DFT results

* CdSb2O6 [P-31m]: r2SCAN+rVV10 shear elastic modulus 57 GPa, Young's modulus 149 GPa
* SrLaPt6P2 (201) surface [P4mm]: RPBE O adsorption energy (RPBE) 0.10 eV, DFT-RPBE CO adsorption energy -1.09 eV, difference in adsorption energy (O minus CO) calculated with the RPBE functional 1.19 eV
* MnNi2 [I41/amd]: r2SCAN meta-GGA volume 12 Å³/atom
* FeAl10Mo9O30 [P1]: r2SCAN+U (remark: the magnetic order is undecided) total magnetic moment per atom 0.2 μB/atom
* Mg3W4Se4S4Cl6 [P1], Cl vacancy: the study of a defect in HSE06 (with r2SCAN+rVV10's lattice and size correction) HSE06 acceptor ionisation energy of the defect, measured from the top of the valence band 2.03 eV, distance of the deepest anion-vacancy transition level from the closest band edge in HSE06 0.44 eV, donor level below the CBM (HSE06) 0.44 eV
* niobium arsenide [Pmmn]: r2SCAN meta-GGA bulk elastic modulus 168 GPa [experiment: NbAs (tetragonal, I41md): bulk modulus = 180 GPa (high-pressure XRD)]
* Sr2Cu2MgTiS6 [P21/c]: HSE06 hybrid DFT theoretical lowest direct bandgap 1.34 eV, bandgap calculated with spin–orbit coupling (SOC) 1.11 eV
* Zr4Co4Si7 [I4/mmm]: r2SCAN meta-GGA mass per unit volume 6.34 g/cc, decomposition energy (negative if stable) 11 meV per atom, energy of cohesion 5.71 eV per atom, D(EF) 0.37 per eV per atom
* CoZr16Br31 [R3m]: r2SCAN+rVV10 shear elastic modulus 22 GPa, Young's modulus 54 GPa
* ordered GaTe0.5Se0.5 [Pmma]: HSE06+D3 theoretical lowest direct bandgap 1.27 eV, bandgap calculated with spin–orbit coupling (SOC) 1.01 eV, mass per unit volume 5.51 g/cc, decomposition energy (negative if stable) 17 meV per atom [experiment: GaTe0.5Se0.5 (alloy, monoclinic, C2/m): band gap = 1.8 eV (nanostructure, photoluminescence)]
* SnGeSi8 [Cm]: r2SCAN meta-GGA bulk elastic modulus 87 GPa
* Rb7InBr4F4 [R3m]: r2SCAN meta-GGA mass per unit volume 3.77 g/cc, decomposition energy (negative if stable) 98 meV per atom, energy of cohesion 3.26 eV per atom